Computed values

Within DFT (PBEsol), Hf4C3N in R-3m, rhombohedral is found to have a lattice parameter a of 3.242 Å, a lattice parameter c of 31.68 Å, a ρ of 13.20 g/cm3, an average distance from each atom to its closest neighbor of 2.268 Å, a smallest first-neighbour distance of carbon of 2.245 Å and a maximum first-shell bond length around carbon of 2.327 Å. WO3 in Pm-3m (-1% uniaxial strain along [110]) was studied in B3LYP, where its computed direct gap Eg,dir equals 3.044 eV. As measured, unstrained WO3 (P21/c) has a smallest direct gap of 3.5 eV (direct optical gap, photoelectrochemical). Al7PAs6 in R3m, rhombohedral (uniaxial strain ε = -1.2% along [0001]) was studied in DFT (PBE), where its lattice parameter a equals 4.038 Å, its lattice parameter c equals 68.22 Å, its ρ equals 3.462 g/cm3, its average distance from each atom to its closest neighbor equals 2.448 Å, its smallest first-neighbour distance of arsenic equals 2.462 Å and its maximum first-shell bond length around arsenic equals 2.470 Å. Cd5MgS5Se in P31m, trigonal was studied in DFT (r2SCAN), where its average volume per atom equals 25 A^3/atom. Within r²SCAN+rVV10, Cd4HgTe5 in I-4 (+2% biaxial strain in the (001) plane) is found to have a computed direct gap Eg,dir of 0.699 eV. In experiments on unstrained Cd4HgTe5 (alloy, F-43m), the band gap is 1.05 eV (300 K, optical transmission). Within DFT (PBEsol), CaPbZr2S6 in Pmm2 is found to have a computed energy band gap of 0.7 eV. Within DFT (PBE), GeSi5N8 in I-4, tetragonal (under biaxial strain of +1.5% in the (001) plane) is found to have an average volume per atom of 10 A^3/atom. Within DFT (r2SCAN), MnCoPt3Pd3 in P-4m2, tetragonal is found to have a density of states N(E) averaged over approximately EF ± 0.2 eV of 0.742 states/eV per atom, a degree of spin polarisation around EF of -9.41 % and a largest on-site spin moment of 4.089 μ_B.